Computed values

According to DFT-r2SCAN, a Sn substitutional on In (next to 2 As and 2 P) in In₅P₂As₂Sb (Cm) (substitution level 1/15) has an a of 14.37 angstrom, a b-axis length of 4.353 angstrom, a unit-cell parameter c of 10.61 angstrom, a mean distance between the dopant and its 4 nearest neighbours of 2.667 angstrom and a change in cell volume per atom of 1.097 %.
According to DFT-r2SCAN, PtAg₅ (P4/mmm) has an a of 2.856 angstrom, a unit-cell parameter c of 12.38 angstrom, a density of 12.07 g/cm^3, a mean nearest-neighbour (NN) spacing of 2.851 angstrom and a minimum distance between any two atoms of 2.847 angstrom.
According to optB86b-vdW, the (100) surface of CaBiO2I (I4mm) (8.0 Å film) has an ionisation energy of 5.4 eV.
At the PBEsol+D3(BJ) level, a free-standing 2D crystal of Sn₄GeS₅Se₅ (Cm) (1 layer thick) (remark: doubtful) shows an ionisation energy of 6.2 eV.
At the optB88-vdW level, SnGe₂(110) surface (Imma) (11.9 Å slab, dangling bonds saturated with H) (remark: doubtful: it includes the strain energy of another functional's geometry) shows a surface energy referenced to the bulk and molecular H₂ of 0.497 J m⁻².
At the DFT-PBEsol level, Hf₂TiN (Immm) shows a mean atomic volume of 16 Å^3/atom.
At the DFT-r2SCAN level, TiV₂Ta₃Ge₃ (Amm2) shows a density of states within about 0.4 eV of the Fermi energy of 0.536 states/eV per atom, a spin polarization near E_F of 37.41 %, a largest on-site spin moment of 1.399 μB and a mixing enthalpy with respect to P-62m TiTaGe and P-62m VTaGe of 21.42 meV per atom.
According to SCAN+rVV10, a Ga substitutional on Pb (next to 3 S and 3 Te) in Pb₇S₂Te₅ (P-1) (substitution level 1/14) (remark: doubtful: the cells may differ in a second way, such as a distortion that only some of them made, so their differences needn't come from the stated change) has a calculated max. energy gap near E_F of 0.562 eV and a calculated occupied-unoccupied gap of 0.000 eV.
At the HSE12s level, a neutral W antisite on the Si site (site 1 of 2) in W₂TiSi₂C₅ (R3m) (supercell of 40 atoms) shows a density of states within about 0.4 eV of the Fermi energy of 0.274 states/eV per atom.
At the DFT-PBEsol level, a neutral Ti vacancy (site 3 of 3) in W₃Ti₅Si₈ (Pmm2) (supercell of 32 atoms) shows a density of states within about 0.4 eV of the Fermi energy of 0.561 states/eV per atom.
At the DFT-r2SCAN level, Mg₈Pt₂Bi₃(110) surface (Cmmm) (t_film = 15.3 Å) (remark: doubtful: it includes the strain energy of another functional's geometry) shows a surface energy per unit area of 0.7 J m⁻².
According to DFT-r2SCAN, Cu₂AlTeSe₂ (Cmc2₁) has a mean atomic volume of 23 Å^3/atom.
According to DFT (LDA), the (100) surface of Hf2IrSi2 (P4/mbm) (6.2 Å film) has a work function Φ of 4.3 eV.
At the DFT-PBEsol level, MgSnZn₂O₄ (Cm) shows a ΔH_f of -1.6 eV/atom.
At the AM05+U+SOC level, a Hf substitutional on Sn in Sn₂TiO₄ (P4₂/mbc) (substitution level 1/8) (remark: doubtful: the moment doesn't fit the electron count, so bands are partly filled on this k-mesh) shows a calculated max. energy gap near E_F of 0.851 eV and a calculated occupied-unoccupied gap of 0.000 eV. Experimentally, Sn2TiO4 (P42/mbc) has an optical gap of 1.5 eV (roughly, the onset of the photovoltage, at an unstated temperature, by surface photovoltage spectroscopy, on a powder).
According to DFT-r2SCAN, Hf₂Mn₃Ga(10-10) surface (P6₃/mmc) (t_film = 4.2 Å) has a work function Φ of 4.3 eV.
At the rVV10 level, I substituting for Se in 1T-VSe2 (P-3m1) (1 in 18) shows a ΔE_sub of -0.2 eV.
At the DFT-HSE06 level, PtNi₄Cu₄(100) surface (I4/mmm) (t_film = 15.2 Å) shows a calculated E_gap of 0.0 eV.
According to DFT-PBEsol, SrRu₂GeAs(100) surface (I4mm) (t_film = 4.2 Å) has a work function Φ of 4.0 eV.
According to DFT (LDA), a neutral Ga vacancy (site 3 of 5) in In₃Ga₅Se₈ (P3m1) (64-atom supercell, elemental reference states) (remark: doubtful: it includes the strain energy of another functional's geometry) has a defect formation enthalpy ΔH_f of 2.2 eV.
According to r2SCAN+D3(BJ), AgSn(100) surface (I4/m) (t_film = 10.6 Å) has a density of states within about 0.2 eV of the Fermi energy of 0.434 states/eV per atom.
According to DFT-HSE06, WSTe(110) surface (F-43m) (t_film = 9.0 Å) (remark: doubtful: it includes the strain energy of another functional's geometry) has a surface energy per unit area of 0.9 J m⁻².
At the r2SCAN+SOC level, Rh₂Pd(100) surface (I4/mmm) (t_film = 8.1 Å) shows a surface energy per unit area of 2.3 J m⁻².
According to DFT-PBEsol, the (100) surface of LaBS3 (P21/m) (15.1 Å film) has an ionisation energy of 5.5 eV.
According to SOGGA, a free-standing 2D crystal of V₂MnBr₆ (C2/m) (1 layer thick) (remark: not the ground state) has an ionisation energy of 4.5 eV.
At the DFT-HSE06 level, MnZnSnO₄ (Imma) shows a density of states within about 0.4 eV of the Fermi energy of 0.004 states/eV per atom and a largest on-site spin moment of 4.404 μB.
At the HSE06+D3 level, a free-standing 2D crystal of LuOBr (R-3m) (2-layer slab) shows a cleaving energy of 0.2 J m⁻².
At the PET-OMat-S (machine-learned potential) level, the (100) surface of CaIr2SiGe (I4mm) (6.2 Å film) shows a surface energy per unit area of 1.6 J m⁻².
At the DFT (LDA) level, a Mg substitutional on Na in Na₂SnF₆ (P-31m) (substitution level 1/6) (remark: doubtful: it includes the strain energy of another functional's geometry) shows a ΔE_sub of -0.3 eV.
According to DFT-r2SCAN, the (100) surface of SrCuCrAs2 (I-4m2) (8.0 Å film) has a density of states within about 0.2 eV of the Fermi energy of 0.333 states/eV per atom, a spin polarization near E_F of 99.99 % and a largest on-site spin moment of 3.391 μB.
According to HSE06+D3, a free-standing 2D crystal of RhSbSe₄ (C2/m) (4-layer slab) has a calculated E_gap of 1.0 eV.
At the DFT (LDA) level, a neutral H interstitial in HfCo4Zn8 (C2/m) (26-atom cell) shows a density of states within about 0.4 eV of the Fermi energy of 0.747 states/eV per atom, a spin polarization near E_F of -30.67 %, a total spin magnetic moment of the cell of 6.782 μB and a largest on-site spin moment of 0.916 μB.